{"compound": "ordered In0.25Ga0.75", "space_group": "P63/mmc, #194", "method": "GGA-PBE", "volume per atom [A^3/atom]": 21.2}
{"compound": "ScIn2GaN4", "space_group": "P3m1", "system": "+2.4% biaxial strain in the (0001) plane", "method": "GGA-PBE", "volume per atom [A^3/atom]": 15.1}
{"compound": "TiCoSi (titanium cobalt silicide)", "space_group": "P-62m, #189", "system": "+1.5% uniaxial strain along [0001]", "method": "GGA-PBEsol", "volume per atom [A^3/atom]": 12.7}
{"compound": "GaAlAsBi", "space_group": "R3m, #160", "method": "GGA-PBE", "volume per atom [A^3/atom]": 28.5}
{"compound": "AgCuS (silver copper sulfide)", "space_group": "Cmcm, #63", "method": "PBEsol+D3(BJ)", "remark": "doubtful: it relaxed to a cell whose proportions differ from the given one's by over 8%", "volume per atom [A^3/atom]": 16.3, "measured": "volume 18.00 Å³/atom (diffraction)"}
{"compound": "In4PAsSb2", "space_group": "P3m1, #156", "system": "-0.75% biaxial strain in the (0001) plane", "method": "RPBE", "volume per atom [A^3/atom]": 32.9}
{"compound": "LaNdH6 (lanthanum neodymium hydride)", "space_group": "R-3m, #166", "system": "-3% uniaxial strain along [11-20]", "method": "GGA-PBE", "volume per atom [A^3/atom]": 10.1}
{"compound": "YTaBr7Cl", "space_group": "P1", "system": "+2.4% biaxial strain in the (100) plane", "method": "PBE+D3(BJ)", "volume per atom [A^3/atom]": 33.1}
{"compound": "Mn2Ni4HgGe (manganese nickel mercury germanide)", "space_group": "R-3m, #166", "method": "SevenNet-l3i5 (machine-learned potential)", "volume per atom [A^3/atom]": 13.0}
{"compound": "spinel CdAl2S4", "method": "PET-MAD-S 1.6+D3(BJ) (machine-learned potential)", "volume per atom [A^3/atom]": 19.2, "measured": "CdAl2S4 (I-4): volume 22.82 Å³/atom (diffraction)"}
{"compound": "Sb2Se2Te", "space_group": "R-3m, #166", "method": "r2SCAN+rVV10", "volume per atom [A^3/atom]": 28.9, "measured": "Sb2Se2Te (R3m): volume 28.79 Å³/atom (diffraction)"}
{"compound": "HfZr2TiSi4 (hafnium zirconium titanium silicide)", "space_group": "Pm, #6", "method": "GGA-PBEsol", "volume per atom [A^3/atom]": 16.5}
{"compound": "β-Si3N4", "space_group": "P63/m", "system": "started as P63", "method": "PET-MAD-S 1.6+D3(BJ) (machine-learned potential)", "volume per atom [A^3/atom]": 10.3, "measured": "volume 10.40 Å³/atom (295 K, diffraction)"}
{"compound": "MgTiO3 (magnesium titanium oxide)", "space_group": "Pm-3m, #221", "method": "GGA-PBEsol", "volume per atom [A^3/atom]": 11.0, "measured": "MgTiO3 (R-3): volume 10.25 Å³/atom (diffraction)"}
{"compound": "TaV3O8", "space_group": "Amm2", "system": "+0.5% uniaxial strain along [010]", "method": "GGA-PBEsol", "volume per atom [A^3/atom]": 12.0}
{"compound": "ordered Mg0.5Zn0.5O", "space_group": "Pm, #6", "system": "+2% biaxial strain in the (010) plane", "method": "GGA-PBE", "volume per atom [A^3/atom]": 12.6}
{"compound": "GeSi2", "space_group": "Cm, #8", "system": "+0.8% uniaxial strain along [010]", "method": "GGA-PBE", "volume per atom [A^3/atom]": 23.4}
{"compound": "NbZn2 intermetallic", "space_group": "Fd-3m, #227", "method": "PET-MAD-S 1.6 (machine-learned potential)", "volume per atom [A^3/atom]": 14.8, "measured": "NbZn2 (P63/mmc): volume 15.02 Å³/atom (diffraction)"}
{"compound": "BaSrZrSnO6", "space_group": "F-43m, #216", "method": "GGA-PBE", "volume per atom [A^3/atom]": 14.8}
{"compound": "cubic perovskite KSnI3", "space_group": "Pm-3m, #221", "method": "SevenNet-0 (machine-learned potential)", "volume per atom [A^3/atom]": 48.2}
{"compound": "Zn5S3Se2", "space_group": "R3m", "method": "GGA-PBE", "volume per atom [A^3/atom]": 21.5}
{"compound": "AlB3P4", "space_group": "Pmm2", "method": "PBE+D3(BJ)", "volume per atom [A^3/atom]": 16.8}
{"compound": "AgAuO", "space_group": "Cmme", "system": "+0.8% uniaxial strain along [100]", "method": "GGA-PBEsol", "volume per atom [A^3/atom]": 17.1}
{"compound": "Sr2SnTiO6 (strontium tin titanium oxide)", "space_group": "Pmm2, #25", "method": "r²SCAN", "volume per atom [A^3/atom]": 12.8}